crystal; symmetry; case; method; remark; result; experiment
Ni5Sn; No. 155; -; optB88-vdW; -; density of states within about 0.2 eV of the Fermi energy 1.300 states/eV per atom; -
HgSb2; I4122; -; DFT-r2SCAN; without LO-TO splitting; maximum zone-center phonon frequency (no LO-TO splitting) 174 cm-1; -
MoPt2; No. 71; -; PET-OMat-S (machine-learned potential); -; average volume per atom 15.4 Å3/atom; volume = 14.77 Å³/atom (diffraction)
Be2PbS3; No. 164; -; SCAN+rVV10; -; formation energy -0.54 eV/atom; -
Li2Hg2TeSe; No. 12; -; DFT-PBEsol; -; calculated band-gap energy 0.15 eV; -
Sc2AlN3; No. 59; -; B1WC; -; calculated smallest direct gap 1.478 eV; -
ordered Sn0.5Si0.5O2; No. 65; +1% (010) biaxial strain; DFT-r2SCAN; -; average volume per atom 10.1 Å3/atom; -
Zn5S2SeTe2; No. 8; -; DFT-PBEsol; doubtful; harmonic average of the effective mass of holes over crystal directions 0.240 m0; -